Calculated properties

DFT-LDA run on SnCoS3 in R3c, FM finished: net moment = 0.0 μB per atom
GW (G₀W₀@PBE) run on ordered W0.5Mo0.5S0.75Te1.25 in Pm finished: calculated smallest direct gap = 1.429 eV
DFT (PBEsol) run on alpha-cadmium orthotellurate, ε_biax = -1% in the (001) plane finished: volume = 13 Å³ per atom
r2SCAN+rVV10 run on pyrochlore yttrium zirconate, ε_biax = -1.6% in the (001) plane (remark: doubtful) finished: hole mass (harmonic mean over directions) = 0.847 m_e
rev-vdW-DF2 run on Bi2Cd2Te5 in P-3m1, ε_[1-100] = +0.75%, uniaxial finished: volume = 34 Å³ per atom
MACE-MPA-0 (machine-learned potential) run on AuZnAl in F-43m finished: energy of formation = -0.3 eV per atom
DFT (PBE) run on ordered SnTe0.5S0.5 in P4/mmm, lattice parameters set to Pb2TeS values finished: mean distance to the nearest neighbour = 3.163 Å, mean distance from the Sn site to its 6 nearest neighbours = 3.163 Å
r2SCAN meta-GGA run on Pt4SiHf3 in Pm finished: density = 15.69 g/cm³, mean distance to the nearest neighbour = 2.572 Å, lattice constant a = 5.286 Å, lattice constant b = 4.210 Å, lattice constant c = 6.461 Å, β of the conventional cell = 98.51 °
HSE06@PBE run on ordered LiTa0.5Nb0.5O3 in R-3, ε_biax = +2% in the (0001) plane finished: calculated band gap = 4.6 eV
DFT (PBEsol) run on orthorhombic indium monosulfide in Pnnm finished: volume = 23 Å³ per atom [experiment: volume = 23.29 Å³/atom (diffraction)]
DFT (PBE) run on NiFe7 in C2/m, ε_[100] = +0.8%, uniaxial finished: lattice constant a = 4.987 Å, lattice constant b = 16.16 Å, lattice constant c = 2.467 Å, density = 7.973 g/cm³, mean distance to the nearest neighbour = 2.466 Å, shortest distance from Ni to its first shell of neighbours = 2.467 Å
DFT (PBE) run on Mn2GaAlSn2 in P4mm, spins ferromagnetic finished: energy of formation = -0.1 eV per atom
r2SCAN meta-GGA run on ReW3 in Pm-3n finished: calculated band gap = 0.0 eV [experiment: band gap = 0 eV (A15, a metal, no gap)]
vdW-DF-cx run on cadmium iodide (CdI2), two-dimensional crystal finished: energy of formation = -0.9 eV per atom
DFT-LDA run on GeSi5 in P2/m, at a pressure of 3 GPa finished: volume = 19 Å³ per atom
CHGNet 0.3.0 (machine-learned potential) run on ordered Sn0.5Si0.5ZrO4 in P-42m, at a pressure of 7.5 GPa finished: volume = 11 Å³ per atom
EAM (force field) run on Au7Cu in C2/m, +3% biaxial strain in the (100) plane finished: volume = 16 Å³ per atom
PET-OMAD-S+D3(BJ) (machine-learned potential) run on ordered WSe1.5S0.5 in Cm, ε_biax = +2.4% in the (001) plane finished: volume = 19 Å³ per atom
rev-vdW-DF2 run on PtBrCl in Cc finished: mean electron mass = 0.60 electron masses
r2SCAN meta-GGA run on Fe4ZrSr in F-43m finished: density of states at the Fermi level = 0.968 states/eV per atom, spin polarisation near the Fermi level = -73.90 %, largest spin moment on one atom = 2.547 μB
PET-MAD-S 1.6 (machine-learned potential) run on RbK5Cl6 in C2/m, +0.75% biaxial strain in the (100) plane finished: energy relative to the unstrained cell = 0.291 meV/atom, mean in-plane stress, positive in tension = 0.203 GPa
DFT (PBEsol) run on Al4PAs2Sb in R3m finished: lattice constant a = 4.063 Å, lattice constant c = 39.92 Å, density = 3.584 g/cm³, mean distance to the nearest neighbour = 2.453 Å
PET-OMat-S (machine-learned potential) run on PtFe7 in Cmmm finished: lowest optical phonon at the zone centre (negative if imaginary) = -36.04 cm⁻¹
DFT (PBEsol) run on SnIn2HgMg2 in Pm finished: mean distance from the Sn site to its 12 nearest neighbours = 3.229 Å